[MN15-L] L12 TiCo3, -1.2% biaxial strain in the (111) plane (remark: doubtful): magnetic moment = 0.7 μB/atom
[DFT-r2SCAN] ilmenite nickel titanate, +4.5% uniaxial strain along [1-100], other dimensions held (remark: not the ground state): magnetic moment = 0.4 μB/atom [experiment: unstrained NiTiO3 (R-3): saturation moment per atom 0.446 μB (in a saturating field, 1.5 K, pulsed-field magnetisation)]
[vdW-DF-cx+U] monoclinic Mg2VO3 (C2/m, No. 12): magnetic moment = 0.0 μB/atom
[DFT-HSE06] tetragonal NiPt2 (I4/mmm, No. 139): magnetic moment = 0.6 μB/atom
[DFT-PBEsol] orthorhombic CrAu5 (Cmmm, No. 65), -2.25% biaxial strain in the (001) plane: magnetic moment = 0.0 μB/atom
[DFT-PBEsol] paramontroseite vanadium dioxide (Pnma, No. 62), -2% biaxial strain in the (001) plane: magnetic moment = 0.3 μB/atom
[r2SCAN-L] tetragonal MnCuN (P4/nmm, No. 129), at 12 GPa: magnetic moment = 0.9 μB/atom
[DFT-PBEsol] monoclinic CoPt3 (C2/m, No. 12), +3.6% biaxial strain in the (001) plane: magnetic moment = 0.7 μB/atom [experiment: unstrained Co0.25Pt0.75 (Pm-3m): saturation moment per atom 0.7 μB]
[DFT-r2SCAN] Ta2FeCoPt4 (Cmmm): magnetic moment = 0.5 μB/atom
[WC] trigonal CoPdNi4 (P3m1, No. 156): magnetic moment = 0.8 μB/atom
[WC] tetragonal Sc2CoIn (P4/mmm, No. 123), -1.5% biaxial strain in the (100) plane: magnetic moment = 0.2 μB/atom
[PBEsol+SOC] MnRuRhGe (F-43m): magnetic moment = 1.0 μB/atom